First-principles data

monoclinic Ga$_{2}$S$_{5}$ (C2/m) by MACE-MPA-0+D3(BJ) (machine-learned potential) -> bulk modulus 30 GPa
monoclinic Zr$_{3}$S$_{3}$Se$_{2}$Te (Cm) by rVV10 -> bulk modulus 33 GPa
trigonal Pb$_{4}$Si$_{3}$C (P3m1) by PET-OMAD-S (machine-learned potential) -> bulk modulus 50 GPa
BaCa3Ir2Ag2N2 (Fmmm) by MACE-MPA-0 (machine-learned potential) -> bulk modulus 57 GPa
LiCu2VSe4 (P-42m) by PET-OMAD-S (machine-learned potential) -> bulk modulus 23 GPa
tetragonal CdSn$_{4}$Te$_{5}$ (I4/mmm) by PET-OMat-S (machine-learned potential) -> bulk modulus 40 GPa
rhombohedral CoIr$_{3}$Sb$_{4}$S$_{4}$ (R3) by SevenNet-0 (machine-learned potential) -> bulk modulus 118 GPa
cubic Pd$_{7}$Cd (Fm$\bar{3}$m) by DFT (PBEsol) -> bulk modulus 186 GPa
Sc2SbAs (P4/mmm) by DFT (PBEsol) -> bulk modulus 80 GPa
hexagonal Mg$_{4}$Pt$_{2}$InAl (P$\bar{6}$m2) by DFT (PBEsol) -> bulk modulus 92 GPa
orthorhombic NbRh$_{5}$ (Cmmm) by PET-OMAD-S (machine-learned potential) -> bulk modulus 268 GPa
tetragonal Ga$_{7}$As$_{6}$Sb (I$\bar{4}$m2) by DFT (PBEsol) -> bulk modulus 66 GPa
tetragonal Y$_{2}$SiS (I4$_{1}$/amd) by MACE-MPA-0 (machine-learned potential) -> bulk modulus 77 GPa
cubic HfRhCo$_{4}$ (F$\bar{4}$3m) by MACE-MPA-0 (machine-learned potential) -> bulk modulus 195 GPa
tetragonal NaAgMgSnS$_{4}$ (I$\bar{4}$) by DFT (PBEsol) -> bulk modulus 46 GPa
VWPt6 (P-6m2) by DFT (PBEsol) -> bulk modulus 296 GPa
rhombohedral K$_{4}$CdAs$_{2}$ (R$\bar{3}$m) by DFT (PBEsol) -> bulk modulus 16 GPa
trigonal Ta$_{2}$NbW$_{3}$C$_{3}$ (P3m1) by DFT (PBEsol) -> bulk modulus 296 GPa
tetragonal Ti$_{3}$Cu$_{2}$ (I4/mmm) by DFT (PBEsol) -> bulk modulus 137 GPa
BaGeF4 (Amm2) by DFT (PBEsol) -> bulk modulus 43 GPa
half-Heusler HfIrSb by r2SCAN meta-GGA -> bulk modulus 172 GPa
tetragonal Hg$_{2}$Zn$_{2}$Se$_{3}$Te (P$\bar{4}$m2) by Stillinger-Weber (force field) -> bulk modulus 56 GPa
CaMnSi2O6 (R-3) by DFT (PBEsol) -> bulk modulus 89 GPa; vs observed: CaMnSi2O6 (C2/c): bulk modulus 97.3 GPa (single crystal, high-pressure single-crystal X-ray diffraction)
ScZrRhCu (F-43m) by HSE06 hybrid DFT -> bulk modulus 135 GPa
hexagonal Hf$_{4}$GaC$_{2}$Se (P$\bar{6}$m2) by PET-OMAD-S (machine-learned potential) -> bulk modulus 145 GPa
trigonal MgScTa (P3m1) by HSE12 -> bulk modulus 88 GPa
K2HfF4Br2 (C2/m) by DFT (PBEsol) -> bulk modulus 16 GPa
orthorhombic Nb$_{3}$MoCo$_{2}$ (Fmm2) by DFT (PBEsol) -> bulk modulus 232 GPa
monoclinic CoWMo$_{6}$ (C2/m) by EAM (force field) (remark: not the ground state) -> bulk modulus 239 GPa
cubic LiTiPdGa (F$\bar{4}$3m) by PET-OMAD-S+D3(BJ) (machine-learned potential) -> bulk modulus 135 GPa
trigonal W$_{3}$TiV$_{2}$C$_{6}$ (P3m1) by PET-OMAD-S (machine-learned potential) -> bulk modulus 312 GPa
trigonal HfTi$_{2}$C$_{3}$ (P$\bar{3}$m1) by DFT (PBEsol) -> bulk modulus 200 GPa